- MnFeCoNi (space group I4̄m2, #119): PET-OMat-S (machine-learned potential) volume 11 Å³ per atom
- ZnB₂O₄ (zinc metaborate) (space group C2/c, #15): PBEsol+U volume 8 Å³ per atom
- ZrTiAs (space group I4/mmm, #139): HSE06 hybrid DFT volume 17 Å³ per atom
- CaRh2GaSi (space group I4mm), at 15 GPa: optB88-vdW volume 16 Å³ per atom
- Cu₅Sn (space group R32, #155): MACE-MPA-0 (machine-learned potential) volume 14 Å³ per atom
- Sc₂BiSbSe₂ (space group P4mm, #99): N12 volume 23 Å³ per atom
- CdCN2 (space group I-42d): PET-OMAD-S+D3(BJ) (machine-learned potential) (remark: doubtful: it relaxed to a cell whose proportions differ from the given one's by over 8%) volume 16 Å³ per atom; vs experimental value: CdCN2 (R-3m): volume = 13.10 Å³/atom (diffraction)
- Mg₅Co (space group P4/mmm, #123): optB88-vdW volume 19 Å³ per atom
- FeIrSi₂ (space group P4/mmm, #123): MACE-MPA-0 (machine-learned potential) (remark: doubtful: it relaxed to a cell whose proportions differ from the given one's by over 8%) volume 12 Å³ per atom
- zinc-blende MgSe (space group F-43m), +3% biaxial strain in the (001) plane: r²SCAN+D3(BJ) volume 26 Å³ per atom
- LaZn₃Si (space group P4mm, #99): r2SCAN meta-GGA volume 19 Å³ per atom
- In₂Al₂As₃P (space group R3m, #160): GFN1-xTB (tight binding) volume 24 Å³ per atom
- KSr₂NSe (space group P4/mmm, #123): MS2 volume 27 Å³ per atom
- ordered PbS₀.₅Se₀.₅ (space group I4₁/amd, #141): DFT-LDA volume 27 Å³ per atom
- AgZn₂AlS₂O₂ (space group Fmm2, #42): r2SCAN meta-GGA volume 16 Å³ per atom
- In₂BP₂Sb (space group P3m1, #156): HSE06 hybrid DFT volume 24 Å³ per atom
- Ni₃Si (trinickel silicide) (space group P6₃/mmc, #194): HSE06 hybrid DFT volume 10 Å³ per atom
- Ag₂PAsO₆ (space group P1̄, #2): r2SCAN meta-GGA volume 12 Å³ per atom
- InCuHfSe₃ (space group Cmcm, #63): optB88-vdW volume 24 Å³ per atom
- Ba₄Li₃AgSb₄ (space group Imm2, #44): r2SCAN meta-GGA volume 32 Å³ per atom
- MgLaAgP₂ (space group Cm, #8): HSE06 hybrid DFT volume 22 Å³ per atom
- Sn6STe5 (space group P-3m1): r2SCAN meta-GGA volume 31 Å³ per atom
- MgZnSn₂As₄ (space group Pc, #7): HSE06 hybrid DFT volume 27 Å³ per atom
- IrSb (space group P63/mmc): DFT (PBEsol) volume 19 Å³ per atom
- Cu₂CdSiTeS₃ (space group Cm, #8): MACE-MPA-0+D3(BJ) (machine-learned potential) volume 21 Å³ per atom
- Al₃B₂As₅ (space group R3m, #160), under biaxial strain of +1.2% in the (101̄0) plane: DFT (PBEsol) volume 19 Å³ per atom
- LaPtGe₃ (space group I4mm, #107): r²SCAN-L volume 21 Å³ per atom
- C₂H₆Zn (space group P2₁/c, #14), pressurized to 1.5 GPa: HSE06+D3 volume 9 Å³ per atom
- NaGaGe (space group P6₃/mmc, #194): r2SCAN meta-GGA volume 23 Å³ per atom
- MgZnSi₂As₄ (space group Pc, #7): DFT (PBEsol) volume 22 Å³ per atom
- SrZn2PtGe (space group I4mm): SG4 volume 19 Å³ per atom
- Bi₂Sb₄O₈S (space group P1̄, #2): DFT-LDA volume 17 Å³ per atom